Computed values

Ca2CoSi2O7 in P-421m by r2SCAN+U => formation energy -3.00 eV per atom
orthorhombic BaTi3Nb4O17 in Cmcm, orthorhombic by r2SCANh, of the electrons alone, at long wavelengths => birefringence 0.042, refractive index 2.251
LaIrSi3 in I4mm by DFT-r2SCAN => density 7.60 g/cm³, energy above competing phases -60 meV/atom, cohesive energy 5.91 eV/atom, states at Fermi level 0.31 per eV per atom
orthorhombic Li3BS3 in Pnma, orthorhombic by HSE06+D3 => highest vibration at Γ, without the longitudinal shift, in HSE06 893 cm⁻¹, scattering efficiency of the strongest Raman line above 50 cm⁻¹ in HSE06 109.8 10⁻⁹ per cm and steradian, share of the strongest Raman line in the spectrum's area, in HSE06 19 %, scattering efficiency of all the Raman lines above 50 cm⁻¹, longitudinal ones aside, in HSE06 576.0 10⁻⁹ per cm and steradian
trigonal Cd5Te4S in P3m1, trigonal by r2SCAN+rVV10 => energy above competing phases 30 meV/atom
orthorhombic V2MoMnB4 in Pmm2, orthorhombic by DFT-r2SCAN => density 6.64 g/cm³, energy above competing phases 22 meV/atom, cohesive energy 6.06 eV/atom, states at Fermi level 0.33 per eV per atom
Pb5Zr2Ti3O15 in Cmm2 by DFT-r2SCAN => magnetic moment 0.00 μB per atom
rhombohedral In3GaO6 in R-3, rhombohedral by r2SCAN+rVV10 with independent particles and HSE06's gap, at long wavelengths => long-wave birefringence by independent particles 0.019, long-wave refractive index by independent particles 1.97
hexagonal LaPd5 in P6/mmm, hexagonal by DFT-r2SCAN => volume 18.4 Å³ per atom; vs measured: volume 17.97 Å³/atom (diffraction)
monoclinic ZrNi3Ge2 in C2/m, monoclinic by r2SCAN+rVV10 => volume 13.7 Å³ per atom
cubic Yb2FeS4 in Fd-3m, cubic by DFT-r2SCAN => magnetic moment 0.86 μB per atom
Chevrel phase CaMo6S8 by r2SCAN+rVV10 => density 5.26 g/cm³, energy above competing phases -11 meV/atom, cohesive energy 5.23 eV/atom, states at Fermi level 0.63 per eV per atom